Benchmark for LuPS4 (P21/c)

Volume
- lab: 22.95 Å³/atom (diffraction)
- calculated, r²SCAN+rVV10: 22.9 Å³/atom